Calculated properties

At the SCAN+rVV10 level, Nb₅W [P4/mmm] shows a calculated bandgap of 0.00 eV.
At the LDA level, CoRu₅Sn₆ [C2/m] (+1.2% equibiaxial strain in (001)) shows an average DOS within approximately ±0.4 eV of the Fermi level of 1.165 states/eV per atom, a spin polarisation in the vicinity of the Fermi level of -18.53 % and a highest spin moment of any atom of 1.030 Bohr magnetons.
According to PBEsol, HfAu₂ [I4/mmm] has a heat of formation of -0.63 eV atom⁻¹.
At the PBEsol level, ZrW₂MoC₄ [C2/m] shows an average volume per atom of 10.8 Å³ per atom.
At the r2SCAN level, Mn₃PtN [P4̄m2] shows a net magnetization of 0.00 μB/atom.
According to r2SCAN, InFeRh₄Al₂ [P4/mmm] (remark: not the ground state) has an average DOS within approximately ±0.2 eV of the Fermi level of 0.476 states/eV per atom, a spin polarisation in the vicinity of the Fermi level of -35.68 %, a polycrystalline shear modulus in the Voigt-Reuss-Hill approximation of 80.66 GPa, a VRH-averaged elastic modulus E of 213.6 GPa, an elastic stiffness coefficient c11 of 325.7 GPa and an elastic stiffness coefficient c12 of 117.5 GPa.
At the M06 level, theta-Al2O3 [C2/m] shows a calculated bandgap of 7.58 eV. In experiments on it, the band gap is 7.4 eV (θ).
At the r2SCAN level, GdCuAl₄Ge₂ [R3̄m] (with the lattice vectors of GdAuAl₄Ge₂) shows a net magnetization of 0.89 μB/atom.
According to HSE06, Mg₂VSb₃ [Cmc2₁] (with the lattice vectors of Mg₂PSb₃) has a highest spin moment of any atom of 2.436 Bohr magnetons.
At the SevenNet-0 (machine-learned potential) level, Nb₅Ga₃C [P6₃/mcm] shows an elastic stiffness coefficient c44 of 54.03 GPa, a polycrystalline Poisson's ratio ν (Hill average) of 0.354, a polycrystalline longitudinal sound velocity of 5.725 km/s, a S-wave velocity of the polycrystalline material of 2.723 km/s and a Debye temperature from elastic wave velocities of 363.6 K.
At the evGW0@r2SCAN level, Ag₂MgSnS₄ [Ama2] shows a calculated min. direct gap of 1.437 eV.
At the PBEsol level, Rb₂PtC₆N₆ [P3̄1m] shows a m_h* (harmonic average over directions) of 4.716 m₀, a polycrystalline shear modulus in the Voigt-Reuss-Hill approximation of 4.96 GPa, a VRH-averaged elastic modulus E of 13.40 GPa, an elastic stiffness coefficient c11 of 19.82 GPa and an elastic stiffness coefficient c12 of 12.01 GPa.
At the PBEsol level, ordered Cd₀.₅Hg₀.₂₅Zn₀.₂₅S [Cm] shows a heat of formation of -0.54 eV atom⁻¹.
According to MACE-MPA-0+D3(BJ) (machine-learned potential), body-centered cubic Ag₃PO₄ ((001) in-plane biaxial strain of +2.25%, no out-of-plane cell relaxation) has a strain energy E_s of 7.876 meV atom⁻¹ and an average in-plane stress (σ_xx + σ_yy)/2 (tensile > 0) of 3.857 GPa.
According to vdW-DF2, Bi₂O₂Se [I4/mmm] (shear strain of +1.5% between the [001] and [100] directions) (remark: doubtful: the gap is so narrow that the bands may be inverted) has a m_h* (harmonic average over directions) of 0.548 m₀. Measurements on unstrained Bi2O2Se (I4/mmm) find a hole mass of 0.3 m_e (single crystal, transverse, ARPES).
According to r2SCAN, Nb2MoO8 [C2/m] has an average volume per atom of 13.8 Å³ per atom.